Computed values

| Compound | Symmetry | Case | Theory | Remark | V/N [A^3/atom] | measured |
|---|---|---|---|---|---|---|
| Mn6FeInO2 | Fm-3m, No. 225 | - | r2SCAN meta-GGA | - | 13.8 | - |
| L12 ScPd3 | Pm-3m, No. 221 | - | HSE12s | - | 15.7 | volume 15.50 Å³/atom (diffraction) |
| MnB2GeO6 | R-3, No. 148 | ↑↓↑↓ spin stacking of (10-11) planes | HISS | - | 9.1 | - |
| Y6Co4AgAu | I4/mmm, No. 139 | - | HSEsol | doubtful | 20.7 | - |
| Sr3Ta2O8 | R-3m, No. 166 | uniaxial strain ε = -1% along [1-100] | DFT (PBEsol) | - | 15.5 | - |
| PbZnS2 | P3m1, No. 156 | - | DFT (PBEsol) | - | 25.4 | - |
| Pt3CuAl2 | P3m1, No. 156 | - | DFT-LDA | - | 14.1 | - |
| Sr3NiN2O | P4/mmm, No. 123 | - | r2SCAN meta-GGA | not the ground state | 18.0 | - |
| molybdenum dioxide (MoO2) | Pa-3, No. 205 | - | r2SCAN meta-GGA | - | 10.5 | MoO2 (P21/c): volume 10.96 Å³/atom (diffraction) |
| 6R-tantalum diselenide | - | at 3 GPa | rVV10 | - | 21.6 | TaSe2 (P63/mmc) at ambient pressure: volume 21.58 Å³/atom (diffraction) |
| FePt3 | P4/mmm, No. 123 | - | OFR2 | not the ground state | 14.4 | FePt3 (Pm-3m): volume 14.42 Å³/atom (diffraction) |
| Sb4S3 | R-3m, No. 166 | biaxial ε_∥ = -1%, (0001) plane | r2SCAN+D3(BJ) | - | 26.1 | - |
| Ta6O | C2/m | - | SevenNet-l3i5 (machine-learned potential) | - | 16.5 | - |
| NbAu3 | Pmmn | - | DFT (PBEsol) | - | 17.0 | - |
| NiPt3Te4 | Fmmm, No. 69 | - | TM | - | 25.2 | - |
| Y3PSb2 | P-3m1, No. 164 | biaxial ε_∥ = -0.75%, (0001) plane | AM05 | - | 26.1 | - |
| Co2Pt2Cu3 | C2/m, No. 12 | - | EAM (force field) | - | 12.1 | - |
| C18H12N4 | P-1 | at 1.5 GPa | r2SCAN+D3(BJ) | - | 9.5 | C18H12N4 (P-1) at ambient pressure: volume 11.19 Å³/atom (295 K, diffraction) |
| TaTi | P4/nmm, No. 129 | - | DFT (PBEsol) | - | 17.1 | - |
| Cd2Sn2AsSb3 | C2, No. 5 | - | r2SCAN meta-GGA | - | 33.3 | - |
| BaTiSe3 | P63/mmc | -1% uniaxial strain along [0001] | PET-OMAD-S (machine-learned potential) | - | 24.6 | - |
| Au2CuSn4 | C2/m, No. 12 | at 1 GPa | MACE-MPA-0 (machine-learned potential) | - | 22.3 | - |
| Mg4InSe5 | I4/mmm, No. 139 | - | DFT (PBEsol) | - | 21.3 | - |
| Sn2MnTe4 | C2/m, No. 12 | ferromagnetic alignment | r2SCAN meta-GGA | - | 30.8 | - |
| Ag3NpO4 | Fmmm, No. 69 | - | SevenNet-l3i5 (machine-learned potential) | - | 15.3 | - |
| Ni3P2 | P-4m2, No. 115 | uniaxial strain ε = +3% along [100] | r2SCAN+rVV10 | - | 12.0 | - |
| MgLa2CoC | P4/mmm, No. 123 | at 2 GPa | r2SCAN meta-GGA | - | 21.4 | - |
| Ag2InBi3 | Amm2 | - | DFT (PBEsol) | - | 25.5 | - |
| NbW3S4Se4 | Imm2 | +1% uniaxial strain along [001] | r2SCAN+D3(BJ) | - | 19.7 | - |
| urea (CH4N2O) | P-421m | - | CHGNet 0.3.0+D3(BJ) (machine-learned potential) | - | 8.9 | volume 9.23 Å³/atom (81 K, diffraction) |
| ZrFeCo | Imma, No. 74 | - | r2SCAN meta-GGA | - | 14.4 | - |
| Cr4Mo | R-3m | - | PET-OMat-S (machine-learned potential) | - | 12.5 | - |